Computed values

When AlRh2Ta (I4/mmm) is calculated with HSE06 (remark: doubtful: it includes the strain energy of another functional's geometry), the E_f is -1.0 eV atom⁻¹.
We ran optB86b-vdW on HfRhPtAu (Pmmm) and found that its E_f is -0.8 eV atom⁻¹.
We ran HSE06 on Y6AlGaN2 (Fm-3m) (+6.75% shear strain between [110] and [001]) and found that its theoretical bandgap is 0.0 eV.
We ran HSE06+D3(BJ) on TiS2 (titanium disulfide) (P63mc) ((0001) plane strained biaxially by +2.4%) and found that its theoretical bandgap is 0.7 eV. When TiS2 (P-3m1) is measured, the band gap is 0.3 eV (give or take 0.1, an indirect gap, at an unstated temperature, by angle-resolved photoemission, on a nearly stoichiometric sample).
When ilmenite-type lithium niobate (R-3) ([1-100], [11-20] shear strain component = +1.5%) is calculated with r²SCAN, the minimum optical phonon frequency ω_min at the Γ point (imaginary modes negative) is 173.5 cm-1.
We ran r²SCAN on RbKLiRhH6 (P3m1) and found that its volumetric mass density is 2.756 g/cc, its average nearest-neighbor distance is 1.943 Å, its lattice parameter a is 5.843 Å, its c-axis length is 4.900 Å and its mean bond length between the Li site and its 6 nearest neighbours is 2.005 Å.
When Hf4Mo (R-3m) is calculated with PBEsol, the product of resistivity and electron mean free path in the ab plane is 14.49 10⁻¹⁶ Ω m², the ρλ product along [001] is 13.40 10⁻¹⁶ Ω m², the Voigt-Reuss-Hill Poisson ratio ν_VRH is 0.327, the polycrystalline longitudinal sound velocity is 3.812 km s⁻¹, the isotropic aggregate VS is 1.935 km s⁻¹ and the Debye temperature derived from elastic moduli is 237.9 K.
When BaH6Pd (R-3m) is calculated with PBEsol, the conduction-band effective mass is 0.36 m_e.
When Zr3RuCd2 (P4/mmm) is calculated with r²SCAN+D3(BJ), the E_f is -0.3 eV atom⁻¹.
We ran PBEsol on Hf2N3Ti (Immm) and found that its E_f is -1.9 eV atom⁻¹.
When half-Heusler GePdTi is calculated with LDA, the volume per atom is 17 Å3/atom. In experiments on GePdTi (P-62m), the volume is 15.52 Å³/atom (293 K, diffraction).
We ran PET-MAD-S 1.6 (machine-learned potential) on InPd3 (Pmmn) and found that its isotropic shear modulus μ (Hill approximation) is 31.85 GPa, its Hill-averaged Young's modulus is 88.79 GPa, its Voigt-Reuss-Hill Poisson ratio ν_VRH is 0.394, its polycrystalline longitudinal sound velocity is 4.022 km s⁻¹, its isotropic aggregate VS is 1.684 km s⁻¹ and its Debye temperature derived from elastic moduli is 224.8 K.